Calculated properties

## BeZn₃S₃Se(11-20) surface (R3m, no. 160), 7.5 Å thick
DFT (PBEsol) results
electron affinity: 3.41 eV

## Mg₂OsH₆(111) surface (Fm-3m, no. 225), 7.6 Å thick
DFT (PBEsol) results
surface energy: 0.55 J m⁻²

## ordered Hf₀.₇₅Zr₀.₂₅O₂ (I-42m, no. 121)
revPBE results
calculated energy band gap: 4.45 eV

## Sb₂Se₃ (Pnma, no. 62), atomically thin sheet, 1-layer slab
DFT-LDA results
remark: doubtful
average electron effective mass: 0.14 m0

## güggenite (MgCu₂O₃), (010) surface plane, 4.8 Å thick
DFT (PBE) results
work function Φ: 5.54 eV

## MgY₂Te₄ (P-6m2, no. 187), Va_Te[0] center (4-fold site), supercell size: 28 atoms
LAK results
calculated widest band gap in the vicinity of the Fermi level: 0.953 eV
calculated E_gap (HOMO-LUMO): 0.953 eV

## HfZrCN(11-20) surface (P3m1, no. 156), 8.0 Å thick
SevenNet-l3i5 (machine-learned potential) results
surface energy: 2.32 J m⁻²

## In3GaTeSe3 (P3m1)
PBE+D3(BJ) results
a-axis length: 4.043 Å
lattice constant c: 16.50 Å

## HgS (P63mc), (10-10) surface, 3.6 Å film
DFT (PBEsol) results
electron affinity: 4.31 eV

## KAgO₂ (Cmcm, no. 63), Sr_K center, 25% Sr-doped
HSE06 hybrid DFT results
remark: doubtful
calculated widest band gap in the vicinity of the Fermi level: 1.220 eV

## ordered Sn₀.₅Si₀.₅O₂ (P2, no. 3), N_O center (site 5 of 6), 8.33% N-doped
DFT (PBEsol) results
net spin magnetic moment per cell: 1 Bohr magnetons
largest local spin magnetic moment μ_spin: 0.488 Bohr magnetons

## IrO₂ (P4₂/mnm, no. 136), Va_O[0] center, 24-atom host supercell, Ir-rich regime
DFT (PBE) results
remark: doubtful: it includes the strain energy of another functional's geometry
formation energy E_f: 1.99 eV

## NiAs-type VP
DFT (PBEsol) results
V/N: 12.9 A^3/atom
experiment: volume = 13.62 Å³/atom (diffraction)

## GeSb2Te4 (R3m), sheet, 1 layer
HSE06 hybrid DFT results
remark: doubtful
electron affinity: 4.78 eV

## ordered In₀.₅Ga₀.₅P₀.₅As₀.₅ (R3m, no. 160)
r2SCAN+D3(BJ) results
V/N: 23.9 A^3/atom

## In₃P₂As(11-20) surface (P3m1, no. 156), 4.2 Å thick
DFT (PBEsol) results
remark: doubtful: it includes the strain energy of another functional's geometry
surface energy: 0.54 J m⁻²

## ordered Sn₀.₇₅Ge₀.₂₅O₂ (C2/m, no. 12), Ge_Sn[0] center (site 1 of 2), pure-element reservoirs, 36-atom supercell
DFT (PBE) results
remark: doubtful
formation energy E_f: 0.20 eV

## TaWMo2Se8 (P3m1), Bi substituting for Se (site 5 of 8), 1 in 24
PBE+D3(BJ) results
energy of substitution: 1.85 eV

## ordered SnS₀.₅Te₀.₅ (Cm, no. 8)
DFT (PBEsol) results
separation of the closest pair of atoms: 2.885 Å

## ScBiSSeTe, sheet
HSE06 hybrid DFT results
calculated widest band gap in the vicinity of the Fermi level: 1.232 eV
calculated E_gap (HOMO-LUMO): 1.232 eV

## CoFe, (110) thin film, with a thickness of about 10 Å
DFT (PBE) results
work function Φ: 4.88 eV

## ordered Zr₀.₅Ti₀.₅Si(100) surface (Pmn2₁, no. 31), 5.6 Å thick
DFT (PBEsol) results
work function Φ: 3.71 eV

## ZrTiO4 (C2/m)
DFT (PBE) results
heat of formation: -3.25 eV per atom
experiment: ZrTiO4 (Pbcn): formation enthalpy = -2024.1 kJ/mol (298 K)

## AuSn (Cmcm, no. 63), Al_Sn center, biaxial ε_∥ = -1.5% on (11-20), doping level 1/16
DFT (PBEsol) results
a-axis length: 4.396 Å
b lattice parameter: 7.397 Å
lattice constant c: 5.451 Å
average nearest-neighbor distance at the 6-coordinate dopant site: 2.682 Å
lattice volume change on a per-atom basis: -1.052 %

## AlNbO₄ (Pbcn, no. 60), Va_O[0] center (next to 1 Al and 2 Nb), pure-element reservoirs, 48-atom supercell
r2SCAN+D3(BJ)-ATM results
remark: doubtful: it includes the strain energy of another functional's geometry
formation energy E_f: 6.57 eV

## In2GaAlSb4 (Cm), (010) surface, 4.5 Å film
r2SCAN+D3(BJ) results
electron affinity: 3.72 eV

## LaRhGe₃(100) surface (I4mm, no. 107), 8.9 Å thick
DFT (PBE) results
surface energy: 0.94 J m⁻²

## FeCoB₂ (Pmc2₁, no. 26)
DFT (PBEsol) results
heat of formation: -0.45 eV per atom

## ordered CaHf₀.₇₅Zr₀.₂₅S₃ (Pm, no. 6)
HSE06@PBE results
calculated energy band gap: 1.51 eV

## CoPt (R-3m, no. 166)
DFT-LDA results
a-axis length: 2.649 Å
lattice constant c: 12.59 Å
ρ_calc: 16.54 g/cm³
⟨d_NN⟩: 2.597 Å
separation of the closest pair of atoms: 2.597 Å
experiment: CoPt (P4/mmm): density = 15.5 g/cm³ (permanent magnet grade)

## MgZn4Te5 (R3m), (11-20) surface, 6.5 Å film
WC results
ionization potential (IP): 5.36 eV

## ordered Ta₀.₅Nb₀.₅P(010) surface (Pc, no. 7), 14.1 Å thick
optB88-vdW results
electron affinity: 3.93 eV